Calculated properties

We ran PET-OMat-S (machine-learned potential) on VPt2Ge in I4/mmm (remark: not the ground state; without LO-TO splitting) and found that its highest phonon wavenumber at q = 0 (without LO–TO splitting) is 220 cm-1.
When Ca2TiSnO6 in Fm-3m is calculated with PBEsol, the volume is 12.2 Å³ per atom.
When C10F8 (P21/c) is measured, the volume is 11.76 Å³/atom (100 K, diffraction). When perfluoronaphthalene (C10F8) is calculated with PET-OMat-S+D3(BJ) (machine-learned potential), the volume is 13.1 Å³ per atom.
When CBrN in P4/nmm (P = 1.5 GPa) is calculated with HSE06+BSE, the lowest direct exciton binding energy is 2.310 eV, the optical gap (lowest bright exciton) is 4.585 eV and the n_BSE(589 nm) is 1.849.
When Cs5AuO2S in P4/mmm is calculated with PBEsol (remark: doubtful), the m_h* (harmonic average over directions) is 1.671 m₀.
We ran PBEsol on Co4PdAl5 in P4/mmm and found that its volume is 11.8 Å³ per atom.
We ran r2SCAN on CrPt5 in P4/mmm (remark: doubtful) and found that its volume is 15.1 Å³ per atom.
When LaPd2Ga in P6_3/mmc is calculated with BLYP, the volume is 22.2 Å³ per atom.
When BaAg2Ga3 in P6/mmm is calculated with LDA (remark: doubtful: it includes the strain energy of another functional's geometry), the formation energy per atom is -0.31 eV/atom.
When HfCo6Ge6 in P6/mmm is calculated with MS0 (remark: doubtful: it includes the strain energy of another functional's geometry), the formation energy per atom is -0.36 eV/atom.
We ran PBEsol on HfW3O8 in C222 and found that its volume is 11.2 Å³ per atom.
We ran rSCAN on ordered Cs0.5K0.5PbAs in P3m1 and found that its volume is 35.8 Å³ per atom.
When vacancy-ordered double perovskite Cs2SnBr6 is calculated with HSE06, the calculated VBM–CBM gap is 2.34 eV.
When Nb3TaVN5 in Cm ((001)-plane biaxial strain: +2%) is calculated with r2SCAN, the strain energy is 16.99 meV/atom and the average in-plane stress (tensile positive) is 12.89 GPa.
We ran PBEsol on Ni6CoSi7 in P4/mmm ((100)-plane biaxial strain: -0.5%) and found that its average DOS within approximately ±0.4 eV of the Fermi level is 0.377 states/eV per atom, its strain energy is 0.296 meV/atom and its average in-plane stress (tensile positive) is -0.702 GPa.
When MoO3 in Cmcm (+0.5% strain applied along the [010] axis) is calculated with r2SCAN+rVV10, the strain energy is -0.038 meV/atom and the uniaxial stress (tension positive) is 0.178 GPa.